CoGaB₂O₆ (R3̄), FM spin arrangement by DFT-HSE06 → magnetization M 0.40 μB/atom
CrSBr (C2/m) by DFT (LDA) → magnetization M 1.00 μB/atom; vs measured: CrSBr (orthorhombic layered van der Waals, Pmmn): saturation moment per atom 0.9167 μB (single crystal, in a saturating field, magnetization)
Fe6SiN2 (P-31m), at 15 GPa by vdW-DF-cx → magnetization M 0.82 μB/atom
Sr2Mn4PbSi3 (Amm2), on the lattice of Sr2Mn4Si3Ge by DFT-HSE06 → magnetization M 1.35 μB/atom
B1 PuSb, +2.25% biaxial strain in (001), no Poisson relaxation by DFT-HSE06 → magnetization M 2.49 μB/atom; vs measured: unstrained PuSb (Fm-3m): saturation moment per atom 0.34 μB (single crystal, 5 K, SQUID magnetization)
stannite Cu₂MnSnS₄, under uniaxial strain of -1% in the [001] direction by DFT (LDA) → magnetization M 0.59 μB/atom; vs measured: unstrained Cu2MnSnS4 (I-42m): saturation moment per atom 0.5875 μB (in a saturating field, 1.4 K, vibrating-sample magnetometry)
Li₂MnSnS₄ (Pc) by DFT-r2SCAN → magnetization M 0.62 μB/atom
FeCo₂PdN (P4/mmm) by DFT-r2SCAN → magnetization M 1.33 μB/atom
VPtSSe₃ (P3m1), cell parameters taken from TaPtSSe₃ by r2SCAN+SOC → magnetization M 0.18 μB/atom
Co₂PtNi (Amm2) by SOGGA → magnetization M 1.17 μB/atom
Mn₂Rh₃Sb (P3̄m1), (0001) plane strained biaxially by -1.5% by mBEEF → magnetization M 1.66 μB/atom
half-Heusler NiMnSb (F-43m), +1.5% biaxial strain in the (001) plane by DFT (LDA) → magnetization M 1.33 μB/atom; vs measured: unstrained NiMnSb (C1_b half-Heusler, F-43m): saturation moment per atom 1.33 μB
MnGaGe (P4/nmm), +2% biaxial strain in the (001) plane by SOGGA → magnetization M 0.56 μB/atom; vs measured: unstrained MnGaGe (P4/nmm): net moment 0.553 μB/atom (at 4.2 K, from the saturation magnetisation)
UAuSb₂ (P4/nmm), +3% biaxial strain in (001), no Poisson relaxation by HSEsol → magnetization M 0.00 μB/atom; vs measured: unstrained UAuSb2 (P4/nmm): saturation moment per atom 0.2 μB (1.9 K, spontaneous magnetization)
Fe₂ZnSn₄ (R3̄m) by LAK (remark: not the ground state) → magnetization M 0.64 μB/atom
CaBi₃Fe₃TiO₁₂ (R3), cell parameters taken from SrBi₃Fe₃TiO₁₂ by BEEF-vdW → magnetization M 0.75 μB/atom